| crystal | space group | case | theory | remark | result | expt. |
|---|---|---|---|---|---|---|
| 2H-MoSe2 | P63/mmc | Ti on Mo's site, in the growth that favours it most, with chemical potentials relative to the elements of -3.93 eV for Ti and -2.27 eV for Mo | r2SCAN+rVV10 with HSE06 band edges | a lower state may be missing; not checked against measurements | ΔEf(q = 0) with the Fermi energy at the VBM 1.09 eV | - |
| a-In-Ga-O (cation ratio In:Ga = 1:2) | - | O atom (bonded to 3 In and 1 Ga at 2.03 to 2.26 Å), defect-free, quenched sample 2 | r2SCAN with semicore states | such values missed their lab check; a learned potential made the glass | ¹⁷O quadrupole coupling constant (C_Q) 2.15 MHz | - |
| low quartz (SiO₂) | - | silicon-site technetium (Tc_Si), in its lowest form at each charge | DFT-r2SCAN | the spin is unsure; not checked against measurements | defect relaxation volume for q = 0 11.6 Å³ | - |
| monoclinic Ga₂O₃ | - | hydrogen–vacancy complex (Hᵢ–V_O), on the O site with 3 Ga neighbours at a mean 1.91 Å, net spin 1 μB at charge +2 and 0 μB at charge +1, in a metastable form at charge +1 | DFT-HSE06 | one charge is never the lowest (negative U); the pair isn't bound at some charges; such barriers missed their lab check, and real ones can be far lower | classical electron-capture energy barrier from the crossing of the configuration-coordinate curves, initial charge +2 0.18 eV; nonradiative electron capture barrier in the Marcus approximation, charge state +2 before capture 0.12 eV | - |
| Sb + I system (two neutral atoms in free space) | - | lowest electronic state found, spin-unrestricted | scalar-relativistic r2SCAN | spin-contaminated, so the true ground state's may differ | number of spin-up minus spin-down electrons with the atoms 0.8 Å apart 2 | - |
| the reaction 2 Co(CH2CHCH2)(CO)3(g) + 9 AlH3(N(CH3)3)(g) → Co2Al9(s) + 9 N(CH3)3(g) + 2 CH3CHCH2(g) + 6 CO(g) + 25/2 H2(g) | - | - | r2SCAN+rVV10//rev-vdW-DF2 | this method missed its lab check, putting depositions too far uphill | ΔE_rxn (electronic) 1.08 eV; ΔG at 200 °C with each gas at 1 bar -10.72 eV; ΔG at 300 °C with each gas at 1 bar -13.01 eV; ΔG at 400 °C with each gas at 1 bar -15.31 eV | - |
| La:HfO₂ in the antipolar Pbca phase, 6.25 cation% La, with compensating V_O on 1.56% of O sites | - | stress-free, one quasi-random Hf30La2O63 cell | DFT-PBEsol | not checked against measurements | ΔE vs. Pca2_1 -8.7 meV per formula unit | - |
| Ir5/Rh(111) | - | unreacted with the surface | RPBE | the same calculation in r2SCAN+rVV10 missed its lab check | energy of the heaped or upright form less the flat-lying form 0.45 eV | - |
| single oxygen vacancy flanked by 2 N that substitute for 2 O, near the interface of amorphous HfO₂ on amorphous InGaZn₄O₇ | - | 0.6 Å into the amorphous InGaZn4O7 from interface 1 | TASK | one site in one model; one charge is only metastable; the glass itself may hold the carrier; the defect moves or rebonds away from this site; includes a wider rearrangement of the stack; the same calculation in HSE06 missed its lab check | defect level (+4/+2) above EV of a-InGaZn₄O₇ -0.04 eV | - |
| trigonal SrGe₂ | P3̄m1 | - | DFT-r2SCAN | - | a 4.124 Å; c-axis lattice parameter 5.164 Å | a = 4.104, c = 5.165 Å (diffraction) |
| Al_4 on clean monoclinic HfO₂(1̄11) | - | unreacted with the surface | HSE06+D3(BJ)//r2SCAN+rVV10 | the same calculation in r2SCAN+rVV10 missed its lab check | energy of the heaped or upright form less the flat-lying form 0.26 eV | - |
| α-Al2O3 | R-3c | interstitial Ir, charge -1, atom: O with 3 Al at 1.82 to 2.01 Å, 1 Ir at 1.99 Å and 2 O at 2.17 to 2.32 Å, part of the defect | DFT-r2SCAN | - | ground-state Bader charge of O -1.44 e; change in O Bader charge relative to the perfect crystal 0.23 e | - |
| cubic Y₂O₃ | - | interstitial chlorine (Clᵢ), in the lowest form on its migration path | DFT-r2SCAN | a rival form or path lies close; not checked against measurements | lowest eigenvalue of the elastic dipole tensor in charge state -1, with the Fermi level at the VBM (positive for lattice expansion) 8.5 eV; intermediate principal component of the defect elastic dipole in charge state -1, Fermi energy at the valence-band maximum, positive for a defect that expands the host 16.4 eV; maximum principal elastic dipole, charge -1, EF − E_VBM = 0 (positive for expansion) 26.6 eV | - |
| (0001) face of beta-Si₃N₄ covered with 6.0 OH and 6.0 NH per nm² | - | ordered monolayer of the silanetriol C18H40O3Si (O-H* + R-Si(OH)3 → O-Si(OH)2R* + H2O, R = octadecyl) | optB88-vdW on rev-vdW-DF2 geometries | not checked against measurements; the silanes aren't cross-linked; a small difference, which magnifies errors | incremental reaction energy per added molecule (2.00 → 4.00 nm⁻², negative if exothermic) -2.2 eV | - |
| amorphous In-Ga-Zn-O (In:Ga:Zn = 3:1:2) | - | In atom (neighbours O at 2.04, 2.09, 2.11, 2.15 and 2.32 Å; nearest metal Zn at 3.16 Å; 5.11 Å from the defect) at an O vacancy (charge +1; the missing O was bonded to 3 In and 1 Zn; nearest metals Zn at 1.7 Å, In at 2.1 Å, In at 2.4 Å, In at 2.7 Å and In at 3.4 Å) | LAK on r2SCAN geometries | a learned potential made the glass; it may ionize in a larger cell; this form is never the stable one in HSE06 | s-channel spin population in the atom's projector augmented-wave sphere 0.003 electrons; l = 1 projected spin population in the atom's PAW augmentation sphere 0.001 electrons; d contribution to the atomic spin moment inside the PAW sphere 0.000 electrons | - |
| TiSi₂ (Strukturbericht C54), (113) twin boundary, Sb on Si site | - | substituting for Si 1.8 Å from the boundary plane, one solute atom per 0.72 nm², with a the shortest axis and c the longest | DFT-r2SCAN | not checked against measurements | segregation energy relative to a substitutional site in bulk TiSi₂ (negative = favorable segregation) -0.41 eV | - |